Computed values

crystal, symmetry, system, theory, calculated minimum vertical band gap [eV], expt.
wurtzite BN, -, "+2% biaxial strain in the (11-20) plane, other dimensions held", GW (G0W0@LDA), 10.02, "BN (hexagonal layered, P63/mmc): smallest direct gap = 6.36 eV (film, 300 K, photocurrent excitation spectroscopy)"
Ge4SnSiN8, R3m, -1% biaxial strain in the (0001) plane, revPBE, 1.390, -
ScLuO3, P3m1, -, GGA-PBEsol, 3.933, -
ordered Sn0.125Si0.875C, P3m1, -, GGA-PBEsol, 2.381, -
In2O3, Pbcn, +4.5% shear strain between [010] and [100], HSE06@PBE, 2.139, unstrained In2O3 (Ia-3): band gap = 2.89 eV
HfSn3O8, Cmmm, -0.5% biaxial strain in the (001) plane, HSE06@PBE, 3.371, -
zinc blende GaAs, F-43m, -, PBE+D3(BJ), 0.394, band gap = 1.43 eV (bulk)
GaAl2PAs2, I-4m2, at 2 GPa, HSE06@PBE, 2.196, -
zinc blende HfC, F-43m, -, GW (G0W0@PBEsol), 0.652, -
MgZnF4, I41/amd, at 5 GPa, GGA-PBE, 4.562, -
zinc-blende GaN, F-43m, -, GGA-PBEsol, 1.727, "band gap = 3.27 eV (zincblende, direct)"
SnSi2O6, C2, -, GW (G0W0@PBE), 6.181, -
WMoSe2Te2, P3m1, -0.75% uniaxial strain along [11-20], GW (G0W0@PBE), 1.555, -
KLiNb2O6, R32, -, HSE06@PBE, 3.737, -
Ti2CO2, I-4m2, -1.2% biaxial strain in the (110) plane, PBE+D3(BJ), 0.870, -
In2GaAlSb4, Pm, -, HSE06@PBE, 0.748, -